We ran r2SCAN+U on Ni5O6 (C2/m, No. 12) and found that its incompressibility is 165 GPa. When AgCa2SbO6 (12-1) (P21/m, No. 11) is calculated with r2SCAN+rVV10, the γ_surf is 1.40 J/m^2. When a Co interstitial defect in Ho3ONSe2 (C2/m, No. 12) is calculated with the study of a defect in HSE06 (with r2SCAN's lattice and size correction) (remark: 4f levels left out), the donor ionisation energy EC − ED calculated with HSE06 is 0.39 eV and the deepest defect transition level measured from the nearer of the VBM and CBM (HSE06) is 1.46 eV. We ran DFT-r2SCAN on Pd2Lu7Te2 (Imm2, No. 44) and found that its atomic volume is 25.4 A^3/atom. In experiments on it, the volume is 25.34 Å³/atom (diffraction). We ran DFT-r2SCAN on Ni5Ta (001) (Cmmm, No. 65) (no spin) and found that its γ_surf is 2.66 J/m^2. When D022 TiAl3 (I4/mmm) is calculated with derived from r2SCAN, and from the RPA on the lowest face (on RPBE's orbitals, with r2SCAN's relaxation), the shear modulus times atomic spacing, normalized by the random-phase approximation (RPA) surface energy is 14.7. When ordered Ga0.5Al0.5Sb (P-4m2, No. 115) is calculated with TASK, the excess of the minimum direct energy gap over Eg (DFT, TASK functional) is 0.20 eV. When Hf4CN (Imma, No. 74) is calculated with DFT-r2SCAN, the shear modulus is 48 GPa and the Young's modulus is 131 GPa. When Al5ZnIr6 (010) (Cmmm, No. 65) is calculated with the study of adsorption in HSE06+D4 (starting from r2SCAN's structures) (remark: on one of two sides that nearly tie), the H adsorption energy (HSE06+D4) is -0.78 eV, the S adsorption energy (HSE06+D4) is -1.90 eV and the difference in adsorption energies ΔE_ads(H) − ΔE_ads(S) from D4-corrected HSE06 is 1.12 eV. When zircon ThGeO4 (100) is calculated with DFT-r2SCAN, the γ_surf is 0.86 J/m^2. When Mn3Co3Ga2 (Pmmm) is calculated with DFT-r2SCAN, the incompressibility is 100 GPa. When Be2PH (Pm, No. 6) is calculated with DFT-HSE06, the atomic volume is 11.0 A^3/atom. When Pd2Y3Si3 (Cmcm, No. 63) is calculated with DFT-r2SCAN, the density ρ is 5.96 g cm⁻³, the energy relative to the most stable decomposition products is 3 meV atom⁻¹, the cohesive energy is 5.34 eV/atom and the electronic density of states at the Fermi level N(EF) is 0.30 per eV per atom. We ran DFT-r2SCAN on VTi3C4 (Cmmm, No. 65) and found that its atomic volume is 9.8 A^3/atom. When Sn6Fe6Tm (P6/mmm, No. 191) is calculated with DFT-r2SCAN, the shear modulus is 65 GPa and the Young's modulus is 162 GPa. We ran r2SCAN+rVV10 on Ga4HgP4Se (11-20) (R3m, No. 160) and found that its ionization potential (IP) is 5.52 eV. When Zn2Zr4O (111) (Fd-3m, No. 227) is calculated with DFT-r2SCAN (remark: on the Zr side of (111), with the saddle 0.76 eV below the gas), the r2SCAN activation energy for H2O dissociation from the gas phase is 0.00 eV. We ran DFT-HSE06 on Zn2CdTe2S (Cmc21, No. 36) and found that its computed band gap is 2.21 eV. When SnBaTl2Te4 (I-42m, No. 121) is calculated with r2SCAN+rVV10, the density ρ is 6.95 g cm⁻³, the energy relative to the most stable decomposition products is 0 meV atom⁻¹ and the cohesive energy is 3.32 eV/atom. We ran G0W0@r2SCAN, with the vacuum from r2SCAN on the (01-1) surface of Ge3Si13 (P1) and found that its E_vac − E_VBM at the G0W0 level is 5.57 eV and its G0W0 electron affinity is 4.32 eV. We ran r2SCAN+U (on a learned potential's structures, which DFT didn't relax again where its forces were small, with any size correction from that potential's own relaxations) on SnTiO4 (Cmmm, No. 65) (remark: here with no correction for the supercell's size) and found that its diffusion barrier of oxygen vacancies along the easiest route is 1.65 eV. When InCd2AgS4 (Cm, No. 8) is calculated with DFT-r2SCAN, the incompressibility is 57 GPa. When Sn5Pd6Ca3 (Pmmn, No. 59) is calculated with DFT-r2SCAN, the shear modulus is 25 GPa and the Young's modulus is 69 GPa. When BaSb2Se4 (P21/c, No. 14) is calculated with r2SCAN+rVV10, the shear modulus is 15 GPa and the Young's modulus is 39 GPa. We ran rev-vdW-DF2 on In2MgS4 (R-3m, No. 166) and found that its atomic volume is 24.0 A^3/atom. When In2MgS4 (Fd-3m) is measured, the volume is 21.80 Å³/atom (diffraction). When a Br interstitial defect in CuAg2PTe4 (I-4, No. 82) is calculated with r2SCAN+rVV10, against HSE06's band edges, the donor level below the CBM is 0.39 eV, the acceptor level position above Ev is 0.09 eV and the ionisation energy of the defect's deepest level with respect to the closer band edge is 0.09 eV. We ran DFT-r2SCAN on InZn2AgTe4 (001) (I-42m, No. 121) and found that its γ_surf is 0.35 J/m^2. We ran DFT-r2SCAN on Cu2B2Se3S (C2, No. 5) and found that its density ρ is 5.37 g cm⁻³, its energy relative to the most stable decomposition products is 43 meV atom⁻¹ and its cohesive energy is 4.08 eV/atom. When SrSb2O4 (C2/m, No. 12) (carriers: electrons) is calculated with HSE06 with spin-orbit coupling where it matters, at 300 K, the electron density-of-states effective mass (HSE06) is 2.07 m0. We ran DFT-r2SCAN on Nb2Te3 (C2/m) and found that its elongation of the Wulff shape is 1.05, its Wulff shape flatness is 8.417 and its dominant facet family's share of the equilibrium crystal shape (ECS) area is 81 %. When IrV12Ge3 (Pmmm, No. 47) is calculated with DFT-r2SCAN, the net spin moment is 0.00 μB per atom. When Al2Mg28CuLiO32 (Cmmm, No. 65) is calculated with r2SCANh, the formation energy is -2.91 eV/atom.